Simulation summary

Task: estimate the PBE+D3 result for neutral Al on the S site in ordered AlSe$_{0.5}$S$_{0.5}$ (P-6m2) (72-atom cell, from the pure elements) (remark: doubtful: it includes the strain energy of another functional's geometry).
Answer: formation energy 4.6 eV

Q: What does PBE give for neutral interstitial O in rock-salt titanium mononitride (32-atom cell, N-rich)?
A: The formation energy is 2.4 eV.

In experiments on MnLiAs (tetragonal, antiferromagnetic, P4/nmm), the ordered moment is 3.72 μB (for Mn, 1.6 K, neutron powder diffraction).
Q: What does PBE give for MnLiAs (P4/nmm) (remark: not the ground state)?
A: The density of states within about 0.4 eV of the Fermi level is 0.623 states/eV per atom, the spin polarisation near the Fermi level is -24.84 % and the largest spin moment on one atom is 2.074 μB.

Q: What does HSE06@PBE give for the (001) surface of lithium aluminum oxide (P4$_1$2$_1$2) (4.7 Å film)?
A: The electron affinity is 2.3 eV.

Q: What does PBE give for the (11-20) surface of SnInPd (P3m1) (8.6 Å film)?
A: The surface energy is 0.6 J/m2.

Q: What does PBEsol give for Al$_2$NiNb (I-4m2) (remark: doubtful: it includes the strain energy of another functional's geometry)?
A: The formation energy is -0.3 eV/atom.

Task: estimate the PBE result for neutral Al on the Cu site in Al$_4$CuRh (I422) (24-atom cell).
Answer: density of states within about 0.4 eV of the Fermi level 0.426 states/eV per atom

Q: What does PBEsol give for Hf3AlN (Cmcm)?
A: The volume is 16 Å³/atom.

Task: estimate the PET-OMAD-S (machine-learned potential) result for ordered Hg$_{0.8}$Zn$_{0.2}$Se (R3m).
Answer: shear modulus (Hill average) 15.22 GPa, Young's modulus (Hill average) 41.58 GPa, elastic constant C11 75.03 GPa, elastic constant C12 39.37 GPa, elastic constant C13 37.75 GPa and elastic constant C33 87.38 GPa

Q: What does r2SCAN give for a neutral S vacancy in Pt$_3$PdS$_4$ (Fmmm) (24-atom cell)?
A: The calculated widest gap near the Fermi level is 0.419 eV and the calculated gap between filled and empty levels is 0.419 eV.

Task: estimate the HSE06@PBE result for a K-for-Na substitution (site 2 of 2) in Na$_2$PS$_3$ (C2/m) (1 in 12).
Answer: calculated widest gap near the Fermi level 3.873 eV and calculated gap between filled and empty levels 3.873 eV

Q: What does LDA give for a neutral Ga vacancy (site 2 of 3) in Al$_5$Ga$_3$P$_4$Sb$_4$ (R3m) (48-atom cell, from the pure elements) (remark: doubtful: it includes the strain energy of another functional's geometry)?
A: The formation energy is 2.4 eV.

Task: estimate the PBEsol result for Ni$_3$CoHf$_2$Si$_4$ (C222).
Answer: net magnetic moment 0.1 μB/atom

Q: What does LDA give for the (110) surface of ordered Hf$_{0.5}$Ti$_{0.5}$N (P4/mmm) (4.3 Å film)?
A: The calculated band gap is 0.0 eV.

Task: estimate the PBE result for the (10-10) surface of WMoC2 (P-3m1) (10.1 Å film).
Answer: density of states within about 0.2 eV of the Fermi level 0.390 states/eV per atom

In the lab, Si0.5Ge0.5 (alloy, amorphous) shows an optical gap of 1.45 eV (film, hydrogenated a-Si,Ge:H, about 50 at.% Ge, glow discharge, Tauc plot).
Task: estimate the PBEsol result for SiGe (C2/c).
Answer: calculated band gap 0.0 eV

Task: estimate the SCAN result for the (11-20) surface of AlGa$_3$P$_3$As (R3m) (7.8 Å film).
Answer: ionization energy 5.6 eV

Task: estimate the PBEsol result for a Co-for-Si substitution in ordered Si$_{0.5}$Sn$_{0.5}$ (R-3m) (1 in 14) (remark: doubtful: the moment doesn't fit the electron count, so bands are partly filled on this k-mesh).
Answer: calculated widest gap near the Fermi level 0.298 eV and calculated gap between filled and empty levels 0.000 eV

Q: What does PBE give for a Bi-for-Te substitution in CdPbTe$_2$ (R-3m) (1 in 14)?
A: The substitution energy is 1.3 eV.

Task: estimate the BLYP result for NbSiC$_2$ (P6$_3$mc).
Answer: density of states within about 0.4 eV of the Fermi level 0.419 states/eV per atom

As measured, Au (fcc, Fm-3m) has a mean surface energy of 1.4 J/m².
Task: estimate the r2SCAN+D3(BJ) result for the (111) surface of gold (Fm-3m) (11.8 Å film) (remark: doubtful: it includes the strain energy of another functional's geometry).
Answer: surface energy 1.3 J/m2

Task: estimate the PBE result for a Sb-for-S substitution (site 1 of 4) in PtSn$_3$S$_8$ (P-1) (1 in 16) (remark: doubtful: the moment doesn't fit the electron count, so bands are partly filled on this k-mesh).
Answer: net spin moment of the cell 0.778 μB and largest spin moment on one atom 0.381 μB

Task: estimate the PBE+D3 result for the (11-20) surface of delafossite copper indium oxide (5.0 Å film).
Answer: electron affinity 4.4 eV

Q: What does rev-vdW-DF2 give for WTaS$_2$Se$_2$ (P3m1)?
A: The density of states within about 0.4 eV of the Fermi level is 0.355 states/eV per atom.

Task: estimate the PBEsol result for a neutral P vacancy (5-fold site) in copper diphosphide (P2$_1$/c) (24-atom cell, P-rich).
Answer: formation energy 2.3 eV

Task: estimate the PET-OMAD-S (machine-learned potential) result for SnCs$_2$Br$_3$I$_3$ (Fmm2).
Answer: formation energy -1.2 eV/atom

Q: What does PBE give for the (100) surface of CsAuBr3 perovskite (I4/mmm) (4.0 Å film)?
A: The mean distance to the nearest neighbour is 2.718 Å, the distance between the film's outermost nuclei is 3.491 Å and the shortest distance between two atoms is 2.409 Å.

Q: What does SevenNet-0 (machine-learned potential) give for Sn$_3$PbO$_8$ (Cmmm) (remark: without LO-TO splitting)?
A: The highest zone-center phonon frequency is 665 cm-1.

Q: What does r2SCAN give for the (110) surface of B2 PdCu (Pm-3m) (18.8 Å film) (remark: doubtful)?
A: The density of states within about 0.2 eV of the Fermi level is 0.592 states/eV per atom.

Task: estimate the PBEsol result for the (110) surface of NiSi (Pmmn) (6.6 Å film).
Answer: surface energy 1.2 J/m2

Q: What does PBE give for AlScIn$_2$O$_6$ (R3)?
A: The mean electron effective mass is 0.33 m_e.

Q: What does MACE-MPA-0 (machine-learned potential) give for SnTiNi$_2$O$_6$ (R3)?
A: The elastic constant C44 is 79.19 GPa.